Computed values

crystal, space group, system, method, remark, result, lab value
CaGa2SnO6, R-3, at 3 GPa, HSE06@PBE, -, calculated energy gap 5.05 eV, -
trigonal As2Ga3N, P3m1, -, r2SCAN meta-GGA, -, DOS within ~0.2 eV of EF 0.091 states/eV per atom, -
Mg2SSe6Si, -, "freestanding sheet, -0.75% biaxial strain in its plane", HSE06 hybrid DFT, "doubtful: the cells may differ in a second way, such as a distortion that only some of them made, so their differences needn't come from the stated change", calculated energy gap 1.82 eV, -
LiHg2Si2, P4/mbm, on the lattice of LiRh2Si2, r2SCAN meta-GGA, -, mean NN distance 2.415 Å; Hg-site bond length averaged over the 13 nearest neighbours 2.745 Å, -
orthorhombic Mo2Ni10Tm, Immm, -, DFT (PBE), -, a-axis lattice constant 4.652 Å; cell length b 8.337 Å; unit-cell parameter c 8.442 Å, -
La4CuInO8, C2/m, -, SevenNet-0 (machine-learned potential), -, E_f -2.65 eV/atom, -
cubic CrMn2Sn, Fm-3m, -, DFT (PBE), doubtful, E_f 0.21 eV/atom, -
cubic AlBa2NbO6, Fm-3m, -, DFT (PBE), doubtful, electron band mass 0.96 m_0, -
trigonal Ba2S6SiV, P-3m1, -, DFT (PBE), -, DOS within ~0.2 eV of EF 0.398 states/eV per atom, -
face-centered cubic Ni, -, -, DFT (PBEsol), -, B0 228 GPa, bulk modulus = 186 GPa (300 K)
monoclinic O6Se2Ti, P21/c, -, SevenNet-l3i5 (machine-learned potential), -, E_f -1.52 eV/atom, -
ottemannite S3Sn2, -, +1% biaxial strain in the (010) plane, DFT-LDA, -, hole effective mass (harmonic mean over directions) 0.697 m_0; energy difference ΔE with respect to the unstrained lattice 0.787 meV/atom; average in-plane stress (tensile positive) 0.547 GPa, -
orthorhombic AlCl2CrO2, Pmm2, +3% uniaxial strain along [010], rev-vdW-DF2, -, largest local spin magnetic moment μ_spin 2.815 Bohr magnetons; energy difference ΔE with respect to the unstrained lattice 8.234 meV/atom; uniaxial tensile stress (negative in compression) 5.701 GPa, -
orthorhombic CaO6SrTi2, Amm2, -, SevenNet-l3i5 (machine-learned potential), -, E_f -3.12 eV/atom, -
cubic FTl, Fm-3m, -, SevenNet-0 (machine-learned potential), -, V/N 22.7 A^3/atom, FTl (Pma2): volume = 21.63 Å³/atom (diffraction)
trigonal CdTe3Zn2, P3m1, -, GW (G₀W₀@PBE), -, calculated energy gap 1.67 eV, -
HfSnO4, P21/c, -, DFT (PBEsol), -, V/N 12.3 A^3/atom, -
tetragonal BiOI, P4/nmm, -, PET-MAD-S 1.6+D3(BJ) (machine-learned potential), -, V/N 24.1 A^3/atom, "volume = 24.34 Å³/atom (295 K, diffraction)"
In2GaAlO6, P-6m2, -2% biaxial strain in the (11-20) plane, DFT-LDA, -, V/N 10.8 A^3/atom, -
VCoSi, F-43m, -, r2SCAN meta-GGA, -, V/N 13.0 A^3/atom, "VCoSi (Pnma): volume = 12.23 Å³/atom (293 K, diffraction)"
monoclinic ordered Zr0.25Ti0.75O2, Pm, +2% uniaxial strain along [100], GW (G₀W₀@PBE), -, calculated Eg^dir 5.181 eV, -
tetragonal Ga2LaLuO6, P4/mmm, -, DFT (PBE), -, minimum optical phonon frequency ω_min at the Γ point (imaginary modes negative) -159.9 cm-1; mean clamped-ion dielectric constant 4.973; zero-frequency electronic refractive index (directional average) 2.230; refractive index difference ne − no 0.002, -
Ba2MnHgS4, P4/mmm, spins alternating (100) planes, DFT (PBE), -, a-axis lattice constant 4.710 Å; unit-cell parameter c 10.79 Å; crystal density 4.568 g cm⁻³; mean NN distance 2.574 Å, -
cubic AuLiMgSn, F-43m, -, revPBE, -, DOS within ~0.2 eV of EF 0.198 states/eV per atom; Fermi velocity averaged over the Fermi surface 8.327 10⁵ m/s, -